Calculated properties

formula  symmetry  system  theory  remark  result  measured
Ga4Bi2O9  P21212, #18  -  DD-r²SCANH with spin-orbit coupling  -  calculated band gap 4.88 eV  Ga4Bi2O9 (Pbam): band gap = 2.75 eV (powder)
LaMgPd  P-62m  (21-31) surface  r2SCAN meta-GGA  -  E_surf 1.00 J/m2  -
Mg3Tl2Cl8  R-3m, #166  -  r²SCAN+rVV10  -  volume per atom 26.7 Å³ per atom  -
Ni2ThP2(1 1 2)  P4/nmm, #129  -  RPBE  -  DFT-RPBE adsorption energy E_ads of H -0.322 eV; *CO adsorption energy ΔE from RPBE -1.05 eV; RPBE adsorption energy difference ΔE_H − ΔE_CO 0.73 eV  -
Zr2NbC2  C2/m  -  r2SCAN meta-GGA  -  theoretical density 6.69 g/cc; E_compound − E_competing phases 81 meV/atom; cohesive energy Ec 7.36 eV per atom; N(EF) 0.47 per eV per atom  -
Sn7PbBe8As12P4(0 1 -1)  P1, #1  -  r2SCAN meta-GGA  -  E_surf 0.87 J/m2  -
ZrCuZn5  P4/mmm  (001) surface  RPBE  on (001), C next to Cu, O to Zn  RPBE energy barrier for dissociative chemisorption of CO2(g) 1.24 eV; transition-state energy ETS for dissociative adsorption of CO2 with the RPBE functional 1.24 eV  -
Nb3MnFe8  R3m  -  r2SCAN meta-GGA  -  shear modulus 98 GPa; E-modulus 246 GPa  -
Y4Ti3GeO14  R-3m  -  r2SCAN meta-GGA  -  ΔEf -3.45 eV per atom  -
Pd3Pt4Al  I4/mmm  -  r²SCAN+rVV10  -  elongation of the equilibrium crystal shape 1.02; Wulff shape flatness 1; weighted surface energy γ̄ (Wulff shape) 2.151 J/m2; formation energy of a 5 nm nanoparticle -0.127 eV per atom; equilibrium crystal shape (ECS) sphericity Ψ 0.94  -
CuPt7Rh16  Cm, #8  -  r2SCAN meta-GGA  -  volume per atom 14.1 Å³ per atom  -
SnHgAg2SeS3(0 1 0)  Cm, #8  -  r²SCAN+rVV10  perhaps lowered by a distortion  E_surf 0.48 J/m2  -